DFT results

According to r²SCAN+rVV10, Nb2Ni3P4 [C2/m, #12] has a net spin moment of 0.00 Bohr magnetons per atom.
At the r²SCAN+U level, Mo20O49 [P1] shows a net spin moment of 0.03 Bohr magnetons per atom.
According to r²SCAN+rVV10, SnTeO4 [Cmcm, #63] has a net spin moment of 0.00 Bohr magnetons per atom.
According to DFT (r2SCAN), Na2BeSiO4 [I-4] has a net spin moment of 0.00 Bohr magnetons per atom.
At the DFT (r2SCAN) level, Fe2As [Amm2] shows a net spin moment of 0.00 Bohr magnetons per atom.
At the r²SCAN+rVV10 level, Sb3Te5 [P21/m] shows a net spin moment of 0.00 Bohr magnetons per atom.
At the DFT (r2SCAN) level, Co3Cu5Be2 [P4/mmm, #123] shows a net spin moment of 0.01 Bohr magnetons per atom.
At the DFT (r2SCAN) level, Zn3InAlN4 [P3m1, #156] shows a net spin moment of 0.00 Bohr magnetons per atom.
At the r²SCAN+U+rVV10 level, epsilon-Fe2O3 shows a net spin moment of 0.00 Bohr magnetons per atom. Experimentally, Fe2O3 (Pna21) has a saturation moment per atom of 0.09378 μB (nanostructure, 5 K, SQUID magnetometry).
At the DFT (r2SCAN) level, Sc4B [P-3m1] shows a net spin moment of 0.31 Bohr magnetons per atom.
At the DFT (r2SCAN) level, KCN [P4/mmm] shows a net spin moment of 0.00 Bohr magnetons per atom.
According to DFT (r2SCAN), InRuO4 [Pbcn, #60] has a net spin moment of 0.00 Bohr magnetons per atom.
At the DFT (r2SCAN) level, LaMo3N5 [P4/mmm] shows a net spin moment of 0.00 Bohr magnetons per atom.
At the r²SCAN+rVV10 level, WOI2 [P-1, #2] (remark: the magnetic order is undecided) shows a net spin moment of 0.01 Bohr magnetons per atom.
At the DFT (r2SCAN) level, TiGaSn [Fddd, #70] (remark: the magnetic order is undecided) shows a net spin moment of 0.26 Bohr magnetons per atom.
According to DFT-PBEsol, LaScCo2C2 [P-4m2, #115] has a net spin moment of 0.00 Bohr magnetons per atom.